DFT results

matlockite-type BaFCl in P4/nmm (on the lattice of BaFBr) was studied in DFT (PBEsol), where its calculated band gap equals 5.3 eV.

half-Heusler FeTaSb in F-43m (-1% (001) biaxial strain) was studied in hybrid DFT (HSE06) (remark: doubtful: the differences between the cells may be largely numerical noise or rounding), where its calculated band gap equals 1.6 eV. Experiment gives unstrained FeTaSb (F-43m) a band gap of 0.53 eV (room-temperature FTIR reflectance).

Within mBJ, ordered InSe0.5S0.5 in Pmn21 (+0.8% (001) biaxial strain) is found to have a calculated band gap of 2.0 eV.

ordered WS0.5Se1.5 in P2/m (+1% (001) biaxial strain) was studied in optB88-vdW, where its calculated band gap equals 0.9 eV.

Si2GeO6 in C2 (-1.6% (010) biaxial strain) was studied in HSE06@PBE, where its calculated band gap equals 6.5 eV.

Within LAK, InScN2 in P3m1 (on the lattice of InAlN2) is found to have a calculated band gap of 2.5 eV.

Within PBEsol+U, MnNaAsO4 in Pnma (remark: not the ground state) is found to have a calculated band gap of 1.6 eV.

Within GW (G0W0 from PBE), tetragonal PbTiO3 in P4mm is found to have a calculated band gap of 3.2 eV.

SbGa2BN4 in Cm (under 5 GPa pressure) was studied in DFT (r2SCAN), where its calculated band gap equals 0.0 eV.

TaBiBa2O6 in Pmm2 (+2% [001] uniaxial strain) was studied in HSE06@PBE, where its calculated band gap equals 3.0 eV. Experiment gives TaBiBa2O6 (R-3) a band gap of 3.2 eV (film, 40 nm, optical absorption).

Within hybrid DFT (HSE06), ZnCdAsI in R3m (-3% (0001) biaxial strain) is found to have a calculated band gap of 0.4 eV.

H3TeCCl3 in P21/c (-1% [010] uniaxial strain) was studied in rev-vdW-DF2, where its calculated band gap equals 2.9 eV.

Within HSE06@PBE, calcite-type AlBO3 in R-3c is found to have a calculated band gap of 7.9 eV.

Within hybrid DFT (HSE06), In2CS in P3m1 is found to have a calculated band gap of 0.5 eV.

A two-dimensional structure of ordered W0.5Mo0.5S2 (-1.5% in-plane uniaxial strain perpendicular to the shortest lattice vector) was studied in hybrid DFT (HSE06), where its calculated band gap equals 2.3 eV.

Within HSE06@PBE, AlBN2 in R3m (+2% biaxial (0001) strain at constant perpendicular cell length) is found to have a calculated band gap of 4.5 eV.

Within HSEsol, a two-dimensional structure of Bi2CdS4 is found to have a calculated band gap of 1.7 eV.

t-ZrO2 (-1% (110) biaxial strain) was studied in GW (G0W0 from PBE), where its calculated band gap equals 5.5 eV. In experiments on unstrained ZrO2 (tetragonal, P42/nmc), the band gap is 5.8 eV.

Within HSE06@PBE, LaOI in P4/nmm (remark: doubtful) is found to have a calculated band gap of 5.1 eV. In the lab, it shows a band gap of 4.82 eV (powder, diffuse reflectance).

Within GW (G0W0 from PBEsol), ordered Ge0.5Si0.5O2 in Cmmm (+1% [010] uniaxial strain) is found to have a calculated band gap of 5.0 eV.

In8GeSiO16 in P-1 (under 6 GPa pressure) was studied in HSE06@PBE, where its calculated band gap equals 2.9 eV.

A two-dimensional structure of PtZrS2Se2 (uniaxial strain of +1.5% parallel to the shortest primitive vector) was studied in HSE06@PBE, where its calculated band gap equals 1.2 eV.

Within DFT (LDA), Ta2CN in C2/m is found to have a calculated band gap of 0.0 eV.

Hf3GeO8 in P-4m2 was studied in hybrid DFT (HSE06), where its calculated band gap equals 2.6 eV.